Simulation summary

r²SCAN run on cubic HoNi4Cd (F-43m, no. 216) finished: density = 10.19 g/cm³, energy above competing phases = -45 meV/atom, states at Fermi level = 0.50 per eV per atom
r2SCAN+rVV10 run on tetragonal MnNiSn4 (I4/mcm, no. 140) finished: density = 8.06 g/cm³, energy above competing phases = 92 meV/atom, cohesive energy = 3.72 eV/atom, states at Fermi level = 0.37 per eV per atom
PBEsol+U+V (U and V by linear response) run on La2ZnNiO5 (Ima2), element: Ni finished: largest moment of an atom by PBEsol+U+V = 1.64 μB
r2SCAN0 run on monoclinic KYCl4 (P2/c, no. 13) finished: formation energy = -2.57 eV per atom
r²SCAN run on RbSrPa2O6 (P21/m) finished: formation energy = -3.42 eV per atom
HSE06 run on ilmenite-type TiSnO3 finished: computed band gap = 1.89 eV; vs experiment: band gap 1.82 eV (powder, diffuse reflectance)
r2SCAN+U run on rhombohedral LiMnVO5 (R32, no. 155) finished: largest atomic moment = 2.57 μB, magnetisation = 0.00 T, lead of parallel spins over the best other order = -27.5 meV per magnetic atom
r²SCAN run on orthorhombic Cs2AgCuO2 (Fmmm, no. 69) finished: formation energy = -0.97 eV per atom
PBE0 run on tetragonal CdClF (P4/nmm, no. 129) finished: computed least direct gap = 4.94 eV, density = 5.02 g/cm³, energy above competing phases = 103 meV/atom
r2SCAN+U+rVV10 run on trigonal LiMnRuBr6 (P-31c, no. 163) finished: formation energy = -0.91 eV per atom
r2SCANh run on chalcopyrite BeGeAs2 finished: computed least direct gap = 1.83 eV, density = 4.89 g/cm³, energy above competing phases = -68 meV/atom
r²SCAN run on tetragonal SrNiGe2As (I4mm, no. 107) finished: formation energy = -0.54 eV per atom
r²SCAN run on orthorhombic V2IrB2 (Pnnm, no. 58) finished: formation energy = -0.75 eV per atom
r2SCAN+rVV10 run on CsBeCl3 (R-3c) finished: volume = 38.8 Å³ per atom
PBE+U run on rhombohedral Rb2Mn2O3(SeO3)2 (R3m, no. 160) finished: formation energy = -1.56 eV per atom
PBE run on cubic TlF (Fm-3m, no. 225) finished: formation energy = -1.69 eV per atom; vs experiment: formation enthalpy -1.69 eV/atom (NaCl type)
r²SCAN run on hexagonal CaCuSi (P63/mmc, no. 194) finished: shear modulus = 33 GPa, Young's modulus = 86 GPa
PBE0 run on monoclinic Na2Be(CO3)2 (C2, no. 5) finished: volume = 12.8 Å³ per atom
r²SCAN run on tetragonal ZnCoS2 (I-42d, no. 122) finished: largest altermagnetic splitting = 0.11 eV, lead of the best altermagnetic order over the best other = 18.8 meV per magnetic atom
r2SCAN+rVV10 run on monoclinic LiLa2SbN4 (P21/m, no. 11) finished: density = 6.44 g/cm³, cohesive energy = 4.93 eV/atom
r2SCAN+U, with Eu²⁺ and U = 5 eV run on trigonal Eu2ZnH4Cl2 (P3, no. 143) finished: band gap with the 4f electrons by r2SCAN+U = 2.85 eV
PBEsol+DMFT at 600 K with a fixed double counting run on Ba2Mn2CP2 (C2/m), double counting: fixed, kelvin: 600 finished: magnetic ions' share of the states at the poorer edge of the gap by DMFT, taken as 0 if there is no gap or a wide band sets it = 0.0 %
r²SCAN run on Mn5O4 (C222) finished: magnetic moment = 0.00 μB per atom
r²SCAN run on orthorhombic KNaO (Fddd, no. 70) finished: formation energy = -1.21 eV per atom